Calculated properties

We ran r2SCAN on Pd substituting for Ni in Zr2Pt3NiSi4 in P-4m2 (1 in 4) and found that its a is 3.851 angstrom, its cell length c is 10.59 angstrom, its avg. dopant–NN distance (4 neighbors) is 2.469 angstrom and its per-atom volume change ΔV/V0 is 0.863 %.
When Bi replacing Se in NbW3S6Se2 in Imm2 (sublattice concentration 1/4) is calculated with r²SCAN+D3(BJ), the a is 3.232 angstrom, the b lattice parameter is 25.37 angstrom, the cell length c is 5.620 angstrom, the avg. dopant–NN distance (3 neighbors) is 2.923 angstrom and the per-atom volume change ΔV/V0 is 1.637 %.
When alpha-cristobalite SiO2 in P41212 is calculated with HSE06, the a is 5.068 angstrom, the cell length c is 7.084 angstrom, the crystal density is 2.194 g/cm^3, the mean NN distance is 1.609 angstrom and the closest atom–atom distance is 1.609 angstrom. In experiments on it, a = 4.969, c = 6.925 Å (α-cristobalite) and the density is 2.26 g/cm³ (cristobalite, X-ray density, phase in fly ash sintered at 1200 C, X-ray diffraction).
We ran r2SCAN on O replacing N (next to 1 Si) in CaSc2SiN4 in Cmcm (sublattice concentration 1/16) and found that its a is 3.125 angstrom, its b lattice parameter is 11.02 angstrom, its cell length c is 10.97 angstrom, its avg. dopant–NN distance is 1.681 angstrom and its per-atom volume change ΔV/V0 is -0.033 %.
We ran r2SCAN on MgAg12Sn3 in P4/mmm and found that its a is 4.170 angstrom and its cell length c is 17.04 angstrom.
When Au replacing Cu in Pd3CuGa2 in P4/mmm (sublattice concentration 1/4) is calculated with r2SCAN, the a is 3.163 angstrom, the cell length c is 8.582 angstrom, the avg. dopant–NN distance (10 neighbors) is 2.750 angstrom and the per-atom volume change ΔV/V0 is 2.106 %.
We ran r2SCAN on HfZrCN in P3m1 and found that its a is 3.214 angstrom and its cell length c is 11.02 angstrom.
When substitutional Ti in bcc Na (sublattice concentration 1/32) is calculated with PBEsol, the a is 4.132 angstrom, the avg. dopant–NN distance (8 neighbors) is 3.434 angstrom and the per-atom volume change ΔV/V0 is -2.854 %.
We ran r2SCAN on As substituting for Te (site 1 of 2) in Cd5Se3Te2 in Cm (1 in 6) and found that its a is 7.637 angstrom, its b lattice parameter is 4.424 angstrom, its cell length c is 18.41 angstrom, its avg. dopant–NN distance (4 neighbors) is 2.588 angstrom and its per-atom volume change ΔV/V0 is -1.641 %.
We ran HSE06 on Zn2SeTe in R3m and found that its a is 4.190 angstrom, its cell length c is 20.53 angstrom, its crystal density is 5.385 g/cm^3, its mean NN distance is 2.517 angstrom and its average distance from Te to its 4 nearest neighbors is 2.621 angstrom.
We ran r²SCAN+D3(BJ) on As replacing S (site 3 of 4) in Sn5S8Se2 in P-3m1 (sublattice concentration 1/24) and found that its a is 3.713 angstrom, its cell length c is 29.70 angstrom, its avg. dopant–NN distance (3 neighbors) is 2.657 angstrom and its per-atom volume change ΔV/V0 is -0.038 %.
We ran r2SCAN on TiIn3 in I4/mmm and found that its a is 4.185 angstrom, its cell length c is 9.596 angstrom, its crystal density is 7.751 g/cm^3, its mean NN distance is 2.959 angstrom and its closest atom–atom distance is 2.959 angstrom.
When ZnAl2Se4 in I-42m is calculated with r2SCAN, the a is 5.449 angstrom and the cell length c is 11.31 angstrom.
When Cd replacing Fe in MgFeC2O6 in R-3 (sublattice concentration 1/4) is calculated with r2SCAN, the a is 4.691 angstrom, the cell length c is 15.25 angstrom, the avg. dopant–NN distance (6 neighbors) is 2.271 angstrom and the per-atom volume change ΔV/V0 is 2.577 %.
We ran r2SCAN on TiTaSi in P4/nmm and found that its a is 3.591 angstrom, its cell length c is 7.215 angstrom, its crystal density is 9.169 g/cm^3, its mean NN distance is 2.600 angstrom and its closest atom–atom distance is 2.539 angstrom.
We ran r2SCAN on Na2AgSbBr6 in R3 and found that its a is 7.295 angstrom and its cell length c is 19.64 angstrom.
We ran r2SCAN on Sn replacing P in AgZnPO4 in I-4 (sublattice concentration 1/5) and found that its a is 5.186 angstrom, its cell length c is 7.508 angstrom, its avg. dopant–NN distance (4 neighbors) is 1.948 angstrom and its per-atom volume change ΔV/V0 is 1.699 %.
We ran r2SCAN on La3IrO7 in Cmcm and found that its a is 11.26 angstrom, its b lattice parameter is 7.448 angstrom, its cell length c is 7.616 angstrom, its crystal density is 7.500 g/cm^3, its mean NN distance is 2.143 angstrom and its average distance from La to its 4 nearest neighbors is 2.408 angstrom. As measured, it has a = 11.21, b = 7.498, c = 7.611 Å (single crystal, single-crystal X-ray diffraction, on the paper's own axes).
We ran r2SCAN on Nb replacing Ta (site 2 of 2) in Ta3W4Mo in P4/mmm (sublattice concentration 1/12) and found that its a is 3.206 angstrom, its cell length c is 12.85 angstrom, its avg. dopant–NN distance (8 neighbors) is 2.788 angstrom and its per-atom volume change ΔV/V0 is 0.019 %.
We ran r2SCAN on Hf substituting for Zr (site 2 of 3) in Zr3Al2 in P42/mnm (1 in 24) and found that its a is 7.655 angstrom, its cell length c is 6.973 angstrom, its avg. dopant–NN distance (6 neighbors) is 2.888 angstrom and its per-atom volume change ΔV/V0 is -0.235 %.
When Ga substituting for Ge (site 1 of 2) in Ge3Si5 in I-42m (1 in 12) is calculated with r2SCAN, the a is 5.510 angstrom, the cell length c is 11.09 angstrom, the avg. dopant–NN distance (4 neighbors) is 2.398 angstrom and the per-atom volume change ΔV/V0 is 0.120 %.
When Sb replacing Bi in Ba3ScBi2O9 in P-3m1 (sublattice concentration 1/4) is calculated with r2SCAN, the a is 5.978 angstrom, the cell length c is 7.337 angstrom, the avg. dopant–NN distance (6 neighbors) is 2.003 angstrom and the per-atom volume change ΔV/V0 is -1.670 %.
We ran r2SCAN on CrTiVSe4 in P1 and found that its a is 3.665 angstrom, its b lattice parameter is 6.377 angstrom and its cell length c is 6.982 angstrom.
We ran r2SCAN on Pd replacing Cu in CuO in P42/mmc (Pd doping level: 5%) and found that its a is 2.903 angstrom, its cell length c is 5.133 angstrom, its avg. dopant–NN distance (4 neighbors) is 2.029 angstrom and its per-atom volume change ΔV/V0 is 0.810 %.
We ran r2SCAN on TaNbMoAl9 in Cm and found that its a is 9.258 angstrom, its b lattice parameter is 3.874 angstrom and its cell length c is 11.32 angstrom.
We ran r²SCAN+rVV10 on SiSb4Te7 in P-3m1 and found that its a is 4.252 angstrom and its cell length c is 23.81 angstrom.
We ran r2SCAN on FeCo3B4 in Pm and found that its a is 3.922 angstrom, its b lattice parameter is 3.012 angstrom, its cell length c is 5.199 angstrom and its angle between the a and c axes of the conventional cell is 90.88 °.
We ran r2SCAN on Co replacing Sb in Cu3SbSe4 in I-42m (sublattice concentration 1/4) and found that its a is 5.600 angstrom, its cell length c is 11.21 angstrom, its avg. dopant–NN distance (4 neighbors) is 2.355 angstrom and its per-atom volume change ΔV/V0 is -2.966 %.
We ran r2SCAN on Ge substituting for B in LiBC in P63/mmc (1 in 18) and found that its a is 2.774 angstrom, its cell length c is 7.059 angstrom, its avg. dopant–NN distance (3 neighbors) is 1.806 angstrom and its per-atom volume change ΔV/V0 is 3.506 %.
We ran PBEsol on ZnTe in P-1 and found that its a is 4.276 angstrom, its b lattice parameter is 8.164 angstrom, its cell length c is 8.165 angstrom, its crystal density is 4.829 g/cm^3, its mean NN distance is 2.590 angstrom and its average distance from Zn to its 4 nearest neighbors is 2.642 angstrom. In the lab, ZnTe (F-43m) shows a density of 5.636 g/cm³ (300 K).
When In replacing Ti in ZrTi2Te6 in P-31m (sublattice concentration 1/6) is calculated with r²SCAN+rVV10, the a is 6.778 angstrom, the cell length c is 6.651 angstrom, the avg. dopant–NN distance (6 neighbors) is 2.948 angstrom and the per-atom volume change ΔV/V0 is 2.533 %.
We ran r²SCAN+D3(BJ) on TiSn3S8 in P3m1 and found that its a is 3.604 angstrom and its cell length c is 23.65 angstrom.